Computed values

crystal  space group  system  functional  remark  result  experiment
EuO₂Sr  P2/m  under uniaxial strain of +3.6% in the [001] direction  r2SCAN  -  near-Fermi-level density of states (DOS, window half-width ≈ 0.4 eV) 0.425 states/eV per atom; spin polarization ratio near the Fermi energy 81.37 %; highest spin moment of any atom 6.673 Bohr magnetons; energy relative to the unstrained structure 9.579 meV per atom; uniaxial stress (+ tensile, − compressive) 5.275 GPa  -
MnO₄V  Cmcm  under uniaxial strain of -1.5% in the [100] direction  LDA  -  net spin moment 0.34 μB per atom  -
Heusler MnPd2Al  Fm-3m  -  LDA  -  atomic volume 13.7 Å³/atom  -
Ga₂STe  R3̄m  +1% equibiaxial strain in (101̄0), other strain components zero  LDA  -  near-Fermi-level density of states (DOS, window half-width ≈ 0.2 eV) 0.449 states/eV per atom; average Fermi velocity 8.097 10⁵ m/s; energy relative to the unstrained structure 2.123 meV per atom; average in-plane normal stress (+ tensile, − compressive) 1.428 GPa  -
Nb2CGe  P63/mmc  on the lattice of Nb2CSn  r2SCAN  -  lowest zone-center optical phonon frequency (negative if imaginary) 61.91 cm⁻¹  -
PbSb  Fm3̄m  lattice fixed to that of PbBi  MS2  doubtful: the k-mesh, or the interpolation on it, may be too coarse  near-Fermi-level density of states (DOS, window half-width ≈ 0.2 eV) 0.697 states/eV per atom; average Fermi velocity 11.65 10⁵ m/s  -
CrCu₈O₆  P6₃cm  -  PBE+U  -  net spin moment 0.13 μB per atom  -
Si₆TaW₂  C2/m  -  PET-OMat-S (machine-learned potential)  -  lowest zone-center optical phonon frequency (negative if imaginary) 124.4 cm⁻¹  -
α-boron suboxide  -  under uniaxial strain of -1.5% in the [0001] direction  MACE-MPA-0 (machine-learned potential)  -  atomic volume 7.2 Å³/atom  unstrained B6O (R-3m): volume 7.37 Å³/atom (diffraction)
MoSeTe  P6̄m2  -1% equibiaxial strain in (0001)  rev-vdW-DF2  -  calculated bandgap energy 0.55 eV  -
PbSb2O6  P-31m  +2.4% biaxial strain in the (10-10) plane, other dimensions held  r2SCAN  -  effective mass of electrons 0.40 m_e  -
B₈CoMn  P2/m  +1.5% equibiaxial strain in (001)  vdW-DF-cx  -  near-Fermi-level density of states (DOS, window half-width ≈ 0.2 eV) 0.425 states/eV per atom; spin polarization ratio near the Fermi energy -3.26 %; highest spin moment of any atom 0.538 Bohr magnetons  -
4H-copper  -  under uniaxial strain of +1% in the [112̄0] direction  PBEsol  -  atomic volume 11.3 Å³/atom  unstrained Cu (Fm-3m): volume 11.81 Å³/atom (diffraction)
rock-salt hafnium monocarbide  -  -1% equibiaxial strain in (001)  RPBE  -  near-Fermi-level density of states (DOS, window half-width ≈ 0.2 eV) 0.139 states/eV per atom; energy relative to the unstrained structure 4.191 meV per atom; average in-plane normal stress (+ tensile, − compressive) -5.569 GPa  -
EuBi3  P4/mmm  -1.5% biaxial strain in the (001) plane  r2SCAN  doubtful: the k-mesh, or the interpolation on it, may be too coarse  energy relative to the unstrained structure 1.679 meV per atom; average in-plane normal stress (+ tensile, − compressive) -0.740 GPa  -
O₆Sr₂TiZr  Pmm2  -  PBEsol  -  lattice parameter a 4.008 Å; unit-cell edge length b 7.945 Å; length of lattice vector c 4.122 Å; theoretical density 5.191 g/cm3; ⟨d_NN⟩ 2.073 Å  -
marcasite-type ruthenium diantimonide  -  -2.4% equibiaxial strain in (001)  vdW-DF-C09  without LO-TO splitting  ω_max(Γ) 276 cm⁻¹  -
Ag₂ClH₂P  Amm2  at a pressure of 3 GPa  LDA  -  near-Fermi-level density of states (DOS, window half-width ≈ 0.2 eV) 0.068 states/eV per atom  -
InBr (indium(I) bromide)  -  sheet  PBEsol  -  conduction band minimum below the vacuum level 2.73 eV  -
Ru5Rh  P-3m1  -2.4% biaxial strain in the (0001) plane  r2SCAN+rVV10  -  calculated bandgap energy 0.00 eV  -
C₂Hf₂N₃Ti₃  I4/mmm  +2.4% equibiaxial strain in (001)  PBE  -  out-of-plane strain normal to (001) -0.921 %  -
SSeW  P3̄m1  P3̄m1 ordering, 15% unlike pairs  PET-OMAD-S (machine-learned potential)  doubtful: it includes the strain energy of another functional's geometry  formation energy from the elements -0.74 eV atom⁻¹  -
MoNbS₄  P6̄m2  +1% strain along the [112̄0] axis, no transverse cell relaxation  GFN1-xTB (tight binding)  -  near-Fermi-level density of states (DOS, window half-width ≈ 0.2 eV) 0.752 states/eV per atom; energy relative to the unstrained structure 0.776 meV per atom; uniaxial stress (+ tensile, − compressive) 1.266 GPa  -
CdO₂Zn  P3m1  +2% equibiaxial strain in (0001), other strain components zero  PBEsol  -  ⟨d_NN⟩ 2.042 Å; shortest center-to-vertex distance in the Cd coordination polyhedron 2.179 Å; distance from Cd to its farthest first-shell neighbor 2.227 Å  -
alpha-magnesium metal  -  under uniaxial strain of +2.25% in the [112̄0] direction  MACE-MPA-0 (machine-learned potential)  -  energy relative to the unstrained structure 1.494 meV per atom; uniaxial stress (+ tensile, − compressive) 0.890 GPa  -
WMo4S10  Cm  -  PBE+D3(BJ)  -  formation energy from the elements -1.00 eV atom⁻¹  -
P₂Sn  P2₁/m  -  r2SCAN+D3(BJ)  doubtful: it includes the strain energy of another functional's geometry  formation energy from the elements 0.11 eV atom⁻¹  -
Al₂S₃ (aluminium sulfide)  Cc  -  PBE+D3(BJ)  -  directional harmonic mean hole mass ⟨1/m_h*⟩⁻¹ 1.439 m_e  -
MoSe₉W₂  Cmmm  -  PBE  -  atomic volume 32.8 Å³/atom  -
AlInO₃  R3c  -  PBE  -  directional harmonic mean hole mass ⟨1/m_h*⟩⁻¹ 2.648 m_e  -
BrCl₃Li₄  Cmmm  under uniaxial strain of -2% in the [100] direction  vdW-DF2  -  energy relative to the unstrained structure 1.289 meV per atom; uniaxial stress (+ tensile, − compressive) -1.130 GPa  -
SiWO5  I4mm  -  HSE06  -  calculated minimum direct band gap 3.105 eV  -